Simulation summary

Al4As3Ga2N3 (P3m1, #156) was studied in DFT-HSE06, where its electronic DOS in a window of about ±0.4 eV centered on the Fermi energy equals 0.044 states/eV per atom.
AgHgLa4Ni8Sb6 (I-42m, #121) was studied in DFT-PBEsol, where its electronic DOS in a window of about ±0.4 eV centered on the Fermi energy equals 0.572 states/eV per atom.
Within DFT (LDA), V9Nb2 (C2/m) (at 3 GPa) is found to have an electronic DOS in a window of about ±0.4 eV centered on the Fermi energy of 1.571 states/eV per atom.
Experiment gives UIr2Si2 (CaBe2Ge2 type, P4/nmm) an ordered moment of 0.1 μB (for U, neutron diffraction). UIr2Si2 (I4/mmm) was studied in AM05+SOC, where its electronic DOS in a window of about ±0.4 eV centered on the Fermi energy equals 1.179 states/eV per atom, its largest local magnetic moment (spin contribution) equals 1.151 μ_B and its largest absolute orbital contribution to an atom's magnetic moment equals 1.951 μ_B.
Within MGGAC, Ni2AuIn (P42/mmc) is found to have an electronic DOS in a window of about ±0.4 eV centered on the Fermi energy of 0.596 states/eV per atom.
AlAsBN (P3m1, #156) (on the lattice of AlBNP) was studied in r2SCAN+rVV10, where its electronic DOS in a window of about ±0.4 eV centered on the Fermi energy equals 0.183 states/eV per atom.
Within r2SCAN+rVV10, CuLi14MnO9 (P3, #143) (+3% biaxial strain in the (0001) plane, other dimensions held) (remark: doubtful: the cells may be in different spin or electronic states, so their differences needn't come from the stated change) is found to have an electronic DOS in a window of about ±0.4 eV centered on the Fermi energy of 0.205 states/eV per atom, a spin polarization near the Fermi level of 20.27 % and a largest local magnetic moment (spin contribution) of 3.793 μ_B.
Mo3Se2SnTe6 (P3m1, #156) was studied in r2SCAN+rVV10, where its electronic DOS in a window of about ±0.4 eV centered on the Fermi energy equals 0.208 states/eV per atom.
Within DFT-PBEsol, NiP3Sn2 (Cm, #8) is found to have an electronic DOS in a window of about ±0.4 eV centered on the Fermi energy of 0.285 states/eV per atom.
C2Hf3ScTe2 (P-3m1, #164) (P-3m1 order with 0% unlike pairs) was studied in DFT-r2SCAN, where its electronic DOS in a window of about ±0.4 eV centered on the Fermi energy equals 0.263 states/eV per atom and its energy relative to the P3m1 ordering equals 4.119 meV per atom.
Measurements on URh2Si2 (I4/mmm) find an ordered moment of 1.96 μB (for U, at 4.2 K, by neutron diffraction, on a polycrystal). URh2Si2 (I4/mmm) (+3.6% biaxial strain in the (110) plane, other dimensions held) was studied in PBEsol+SOC, where its electronic DOS in a window of about ±0.4 eV centered on the Fermi energy equals 1.400 states/eV per atom, its largest local magnetic moment (spin contribution) equals 1.529 μ_B and its largest absolute orbital contribution to an atom's magnetic moment equals 2.213 μ_B.
MoSe8Ti3 (P-3m1, #164) was studied in BEEF-vdW, where its electronic DOS in a window of about ±0.4 eV centered on the Fermi energy equals 0.451 states/eV per atom.
Au2Cu (Fmmm) (I4mm order) was studied in rMS-RPBEl, where its electronic DOS in a window of about ±0.4 eV centered on the Fermi energy equals 0.287 states/eV per atom.
Within HISS, MgNi2Te3 (P6322, #182) (-1.6% biaxial strain in the (0001) plane) is found to have an electronic DOS in a window of about ±0.4 eV centered on the Fermi energy of 0.391 states/eV per atom, a strain energy E_s of 3.899 meV per atom and a direction-averaged in-plane stress σ_ip (positive for tension) of -1.839 GPa.
Within DFT (LDA), Cd5Se3Te4Zn2 (Imm2, #44) (on the lattice of Pb5Zn2Se3Te4) is found to have an electronic DOS in a window of about ±0.4 eV centered on the Fermi energy of 0.374 states/eV per atom.
Within HSE06+D3(BJ), C10H4Sb2S2 (P21/c, #14) is found to have an electronic DOS in a window of about ±0.4 eV centered on the Fermi energy of 0.060 states/eV per atom.
GeNi6Ru2Si3 (Pm, #6) was studied in DFT-r2SCAN, where its electronic DOS in a window of about ±0.4 eV centered on the Fermi energy equals 0.578 states/eV per atom.
Within rev-vdW-DF2, TaW2SnS8 (P3m1) (+1% uniaxial strain along [11-20]) is found to have an electronic DOS in a window of about ±0.4 eV centered on the Fermi energy of 0.231 states/eV per atom, a strain energy E_s of 0.970 meV per atom and a uniaxial stress (tension positive) of 1.692 GPa.
C2GaMo3 (P63/mmc, #194) was studied in TPSS, where its electronic DOS in a window of about ±0.4 eV centered on the Fermi energy equals 0.678 states/eV per atom.
As2B3Ga3N4 (Amm2, #38) was studied in optB88-vdW, where its electronic DOS in a window of about ±0.4 eV centered on the Fermi energy equals 0.155 states/eV per atom.
D8m Si3W5 (at 3 GPa) was studied in r2SCAN+SOC, where its electronic DOS in a window of about ±0.4 eV centered on the Fermi energy equals 0.527 states/eV per atom.
Within DFT-r2SCAN, GdLa6Se8 (Fm-3m, #225) (remark: doubtful) is found to have an electronic DOS in a window of about ±0.4 eV centered on the Fermi energy of 0.581 states/eV per atom.
Within DFT-PBEsol, Cr3FeCo4 (I4/mmm) (+3% biaxial strain in the (001) plane, other dimensions held) (remark: doubtful) is found to have an electronic DOS in a window of about ±0.4 eV centered on the Fermi energy of 1.138 states/eV per atom, a largest local magnetic moment (spin contribution) of 2.175 μ_B, a strain energy E_s of 28.89 meV per atom, a direction-averaged in-plane stress σ_ip (positive for tension) of 13.80 GPa and a spin polarization near the Fermi level of -5.33 %.
GeNi9Sb2 (P4/mmm, #123) was studied in DFT-PBEsol, where its electronic DOS in a window of about ±0.4 eV centered on the Fermi energy equals 0.695 states/eV per atom, its Voigt–Reuss–Hill shear modulus equals 81.14 GPa, its Hill-averaged Young's modulus equals 214.5 GPa, its single-crystal elastic constant C11 equals 292.6 GPa, its single-crystal elastic constant C12 equals 154.3 GPa and its single-crystal elastic constant C13 equals 156.1 GPa.
NaHg (Cmcm) (at 3 GPa) was studied in optB88-vdW, where its electronic DOS in a window of about ±0.4 eV centered on the Fermi energy equals 0.373 states/eV per atom.
In experiments on MnAlGe (Cu2Sb type, P4/nmm), the ordered moment is 1.7 μB (for Mn, M(I) site). MnAlGe (Pmmn) (spins parallel) was studied in HISS, where its electronic DOS in a window of about ±0.4 eV centered on the Fermi energy equals 0.290 states/eV per atom, its spin polarization near the Fermi level equals -37.05 % and its largest local magnetic moment (spin contribution) equals 3.446 μ_B.
Within rMS-RPBEl, C6HfNb3Si2 (P3m1, #156) is found to have an electronic DOS in a window of about ±0.4 eV centered on the Fermi energy of 0.374 states/eV per atom.
Within optB88-vdW, C2H4Sb4 (P21/c, #14) is found to have an electronic DOS in a window of about ±0.4 eV centered on the Fermi energy of 0.149 states/eV per atom.
Within AM05, AsMo (Cmcm, #63) (on the lattice of NbAs) is found to have an electronic DOS in a window of about ±0.4 eV centered on the Fermi energy of 0.815 states/eV per atom.
Within SCAN+rVV10, CoCu2Se3 (Pmmn, #59) is found to have an electronic DOS in a window of about ±0.4 eV centered on the Fermi energy of 0.508 states/eV per atom.
InGaB2P4 (C2) (Amm2 order) was studied in DFT-PBEsol, where its electronic DOS in a window of about ±0.4 eV centered on the Fermi energy equals 0.044 states/eV per atom.
Within N12, Br12CrCs4Ge (R-3m, #166) (+1.5% uniaxial strain along [0001]) is found to have an electronic DOS in a window of about ±0.4 eV centered on the Fermi energy of 0.856 states/eV per atom, a spin polarization near the Fermi level of 26.68 % and a largest local magnetic moment (spin contribution) of 2.259 μ_B.